[r2SCAN] sillimanite (Al2SiO5), temperature: 300: lattice thermal conductivity in its best direction at 300 K by the Boltzmann equation in r2SCAN = 28.93 W/(m K), mean lattice thermal conductivity with one isotope of each element at 300 K by the Boltzmann equation in r2SCAN = 19.02 W/(m K), share of the heat-carrying phonons' scattering that is by four-phonon collisions at 300 K by the Boltzmann equation in r2SCAN = 7.9 %, free path beyond which half of the heat is carried at 300 K by the Boltzmann equation in r2SCAN = 55.8 nm, lattice thermal conductivity along a at 300 K by the Boltzmann equation in r2SCAN = 13.27 W/(m K), lattice thermal conductivity along b at 300 K by the Boltzmann equation in r2SCAN = 14.16 W/(m K); vs experimental value: thermal conductivity 9.1 W/(m K) (sillimanite, 293 K)
[Boltzmann equation in PET-MAD, on a structure that the potential relaxed and DFT didn't] orthorhombic magnesium germanium nitride in Pna2_1, temperature: 300: mean lattice thermal conductivity at 300 K by the Boltzmann equation in a learned potential = 63.56 W/(m K), lattice thermal conductivity in its best direction at 300 K by the Boltzmann equation in a learned potential = 68.21 W/(m K), lattice thermal conductivity in its worst direction at 300 K by the Boltzmann equation in a learned potential = 60.42 W/(m K), ratio of the best direction's lattice thermal conductivity to the worst's at 300 K by the Boltzmann equation in a learned potential = 1.13, mean lattice thermal conductivity with one isotope of each element at 300 K by the Boltzmann equation in a learned potential = 69.93 W/(m K), mean width of the phonons, as a share of their frequency, at 300 K by the Boltzmann equation in a learned potential = 0.41 %
[r2SCAN] In5SnSb3Te in P1: free path beyond which half of the heat is carried at 300 K by the Boltzmann equation in r2SCAN = 157.0 nm, share of the heat-carrying phonons' scattering that is by four-phonon collisions at 300 K by the Boltzmann equation in r2SCAN = 16.0 %
[r2SCAN] Sn4As3 (tin arsenide) in R-3m: phonon-limited resistivity at 300 K = 23.1 μΩ cm; vs experimental value: resistivity 34 μΩ cm (single crystal, in the basal plane, 300 K, four-probe)
[HSE06] Ba2MgB2O6 in R-3m: calculated band gap = 6.72 eV
[r2SCAN] AuCrSe2 (gold chromium selenide) in R-3m: net magnetic moment = 0.00 μB/atom
[r2SCAN] In2V2O7 in C2/m, (31-1) surface: surface energy = 0.93 J/m2
[r2SCAN] Ta2Fe3Ge (tantalum iron germanide) in P6_3/mmc, (10-12) face: work function = 3.94 eV
[r2SCAN+rVV10] AlTi4N3 (aluminum titanium nitride) in P6_3/mmc: net magnetic moment = 0.00 μB/atom
[HSE06, on the structure from r2SCAN+rVV10] cubic thorium dioxide: electronic permittivity in HSE06 = 4.27; vs experimental value: electronic permittivity 4.3 (square of refractive index above lattice frequencies)
[Boltzmann equation in r2SCAN] CoCaIO6 in P312: share of the lattice thermal conductivity that is tunnelling between modes at 300 K by the Boltzmann equation in r2SCAN = 1.06 %, ratio of the best direction's lattice thermal conductivity to the worst's at 300 K by the Boltzmann equation in r2SCAN = 2.93, lattice thermal conductivity in its worst direction at 300 K by the Boltzmann equation in r2SCAN = 6.26 W/(m K), mean width of the phonons, as a share of their frequency, at 300 K by the Boltzmann equation in r2SCAN = 0.69 %, mean lattice thermal conductivity at 300 K by the Boltzmann equation in r2SCAN = 14.31 W/(m K), mean lattice thermal conductivity in r2SCAN at 300 K in grains of 20 nm = 5.16 W/(m K)
[r2SCANh] CuTi2O10P2 in P2_1/c: formation energy = -2.62 eV/atom
[r2SCAN] Hf2Ge (hafnium germanide) in I4/mcm: redness a* less yellowness b* = 0.2
[r2SCAN] Ta5W2 intermetallic in I4/mmm, (1 1 0) face: work function = 4.82 eV
[r2SCAN with independent particles and HSE06's gap] CdTl2GeTe4 in I-42m, gap: HSE06, wavelength: 589, thickness: 500: spread of the onset of absorption between polarisations = 0.29 eV, absorption coefficient at 589 nm = 15.38 per μm, limiting solar efficiency of a film 500 nm thick = 20.3 %, electronic permittivity by independent particles = 10.75
[HSE06] Ca2ZrF8 (calcium zirconium fluoride) in I-42m: calculated band gap = 8.90 eV
[r2SCAN+rVV10] AgMg2InSe4 (silver magnesium indium selenide) in I-42m: shear modulus = 15 GPa, Young's modulus = 40 GPa
[r2SCAN] MgInGaTe4 in I-4: formation energy = -0.61 eV/atom
[r2SCAN] Lu2WO6 (lutetium tungsten oxide) in P2_12_12_1: bulk modulus = 159 GPa
[r2SCAN] V3P (vanadium phosphide) in P4_2/n: spin polarisation of the current, negative for the minority spin = 0.00 %, lowest plasma frequency of any direction = 1.73 eV, highest plasma frequency of any direction = 1.81 eV, resistivity times mean free path = 25.9 10⁻¹⁶ Ω m², resistivity times mean free path, along the best axis = 24.8 10⁻¹⁶ Ω m², resistivity times mean free path, along the worst axis = 28.4 10⁻¹⁶ Ω m²
[r2SCAN, from the Fermi surface] Sc2Ni2In intermetallic in P4/mbm: mean plasma frequency = 3.34 eV
[Boltzmann equation in the hybrid HSE06] ilmenite-type cadmium metagermanate: share of the lattice thermal conductivity that is tunnelling between modes at 300 K by the Boltzmann equation in HSE06 = 3.98 %, ratio of the best direction's lattice thermal conductivity to the worst's at 300 K by the Boltzmann equation in HSE06 = 1.41, lattice thermal conductivity in its worst direction at 300 K by the Boltzmann equation in HSE06 = 6.45 W/(m K), mean width of the phonons, as a share of their frequency, at 300 K by the Boltzmann equation in HSE06 = 1.83 %, mean lattice thermal conductivity in HSE06 at 300 K = 8.19 W/(m K)
[HSE06] BaSrTa2O7 (barium strontium tantalum oxide) in Immm: calculated least direct gap = 4.23 eV, density = 7.32 g/cm³, energy above competing phases = -16 meV/atom
[PBEsol] Zr3AlO (zirconium aluminum oxide) in Pm-3m: formation energy = -1.26 eV/atom
[r2SCAN] dizirconium silicide in I4/mcm: density = 6.01 g/cm³, energy above competing phases = -46 meV/atom, cohesive energy = 6.18 eV/atom, states at Fermi level = 0.44 per eV per atom; vs experimental value: density 5.99 g/cm³ (tetragonal, theoretical density)
[G0W0@r2SCAN] BaNb7O9 (barium niobium oxide) in P4/mmm: narrowing of the bands at the Fermi level by G0W0 from r2SCAN = -2 %, occupied bandwidth by G0W0 from r2SCAN = 9.17 eV, quasiparticle weight Z at the Fermi level by G0W0 from r2SCAN = 0.681
[r2SCAN, intrinsic part, bands filled at 300 K] Sc4C (scandium carbide) in P-3m1 (remark: without its moments): spin Hall conductivity in r2SCAN with the spin along its own flow = 8 ħ/e S/cm, spin Hall conductivity in r2SCAN = -1 ħ/e S/cm
[r2SCAN] Zr4Ir2N (zirconium iridium nitride) in Fd-3m: volume = 17.1 Å³/atom
[PBEsol] stannite-type GaZn2CuS4, carriers: holes, per-atom: 0.1: superconducting temperature with 0.1 holes per atom = 0.0 K, superconducting temperature by anisotropic theory with 0.1 holes per atom = 0.0 K, electron-phonon coupling λ with 0.1 holes per atom = 0.19, logarithmic mean energy of the phonons that couple with 0.1 holes per atom = 15.3 meV
[r2SCAN+rVV10] Ca2Co3As4 in P-4m2: shear modulus = 58 GPa, Young's modulus = 144 GPa
[r2SCAN] Ti4Al3 intermetallic in P6/mmm, (10-12) face: work function = 4.03 eV
[HSE06] K3SbTe3 in P2_13: calculated least direct gap = 2.42 eV